{"formula": "half-Heusler ZrPdGe", "case": "Hf at the Zr position, on 1 of 8 sublattice sites", "xc": "r2SCAN meta-GGA", "unit-cell parameter a [Å]": 6.129, "doped-site bond distance d_avg, averaged over the 4 nearest neighbours [Å]": 2.643, "volumetric strain based on volume per atom [%]": -0.200}
{"formula": "WAlO4", "sg": "I41/a, #88", "xc": "r2SCAN meta-GGA", "unit-cell parameter a [Å]": 9.104, "cell length c [Å]": 5.875, "ρ_calc [g/cc]": 7.497, "average distance from each atom to its closest neighbor [Å]": 1.915, "mean separation ⟨d⟩ between aluminum and its 6 closest neighbors [Å]": 1.926, "measured": "WAlO4 (C2/m): density 7.69 g/cm³ (single crystal)"}
{"formula": "Ca6PtO8", "sg": "Fm-3m, #225", "case": "N at the O position (6-fold site), on 1 of 32 sublattice sites", "xc": "DFT (PBEsol)", "unit-cell parameter a [Å]": 9.426, "doped-site bond distance d_avg, averaged over the 6 nearest neighbours [Å]": 2.360, "volumetric strain based on volume per atom [%]": 0.495}
{"formula": "SnPSe3", "sg": "P21/c", "xc": "r2SCAN meta-GGA", "unit-cell parameter a [Å]": 7.205, "b lattice parameter [Å]": 7.732, "cell length c [Å]": 12.14, "measured": "a = 6.808, b = 7.682, c = 11.667 Å (single crystal, 293 K, single-crystal X-ray diffraction, on the paper's own axes)"}